First-principles data

r²SCAN predicts that Zr2FeCo3 (R-3m) has a density of 8.05 g/cm³, an energy above competing phases of 68 meV/atom, a cohesive energy of 5.25 eV/atom and a states at Fermi level of 0.73 per eV per atom.
r2SCAN+rVV10 predicts that LiSbTe2 (R-3m) has a density of 5.68 g/cm³ and a cohesive energy of 2.86 eV/atom.
B3LYP gives Pb7BeTi8O24 (Pm) a formation energy of -2.60 eV/atom.
r²SCAN predicts that an YNbN2(112) slab (Pnma) has a surface energy of 1.69 J/m2.
r²SCAN gives IrB (P-6m2) a formation energy of -0.21 eV/atom.
the study of a defect (r2SCAN+rVV10, against HSE06's band edges, with one trapped carrier's self-interaction removed) predicts that As on Se's site in HgZn3Se4 (Pmn21) has a defect's formation energy in mid-gap, under the growth that favours it of 1.12 eV and a defect's formation energy in mid-gap on its cheapest site, under the growth that favours it of 1.07 eV.
r2SCAN+rVV10 gives tetradymite (Bi2Te2S) (R-3m) a shear modulus of 19 GPa and a Young's modulus of 46 GPa.
r²SCAN gives an Ag3SF(02-21) slab (R3) (remark: perhaps lowered by a distortion) a surface energy of 0.22 J/m2.
HSE predicts that Ga2AlN3 (Imm2) has a calculated band gap of 3.81 eV. In the lab, Ga2AlN3 (alloy, P63mc) shows a band gap of 4.09 eV (film, photoluminescence peak).
r2SCAN+rVV10 gives a La2HgSb4(110) slab (P-4m2) a work function of 4.06 eV.
HSE predicts that Ag3BiSe3 (R3c) has a calculated least direct gap of 1.72 eV and a calculated band gap with spin-orbit coupling of 0.90 eV.
r2SCAN+rVV10 gives KHg(OCN)3 (P2_1/c) a volume of 15.5 Å³/atom.
r²SCAN gives Fe3Co6NiGa2 (P-3m1) a net magnetic moment of 1.51 μB/atom.
r²SCAN predicts that a neutral Mn vacancy defect in Mn3Al5 (I4/mmm) has a change of the net moment by a vacancy of 3.39 μB.
r²SCAN gives the (1-10) surface of Ba4Sr2Y3Sb3O18 (P1) a surface energy of 1.15 J/m2.
r²SCAN gives La8Ga2Ti2O19 (P-1) a net magnetic moment of 0.00 μB/atom.
r2SCAN+U+rVV10 gives the (121) surface of GdCrO3 (Pnma) a semilocal electron affinity of 2.82 eV and a semilocal ionisation energy of 5.78 eV.
r²SCAN predicts that B in an interstitial position in Ti3MoC3 (Cmcm) has a binding energy of one added B atom of 0.67 eV, a volume that one added B atom takes up of 5.8 Å³ and a change of the cell's net moment with one B atom added of 0.00 μB.
BEEF-vdW against the same mixture relaxed again predicts that PrNiSb (P6_3/mmc) (compare: mixture) has an energy in BEEF-vdW above the mixture of its competing phases of -26 meV per atom.
HSE predicts that ZnTiNb2O8 (C2/c) has a net magnetic moment of 0.00 μB/atom.
r²SCAN predicts that NaCuO (I4/mmm) has a net magnetic moment of 0.00 μB/atom.
HSEsol gives Mg8Cd7ZnSe8S8 (Cm) a formation energy of -1.13 eV/atom.
r2SCAN+rVV10 predicts that C18F16 (P-1) has a net magnetic moment of 0.00 μB/atom.
r²SCAN predicts that 2H delafossite AgInO2 has a density of 7.16 g/cm³, an energy above competing phases of -31 meV/atom and a cohesive energy of 3.97 eV/atom.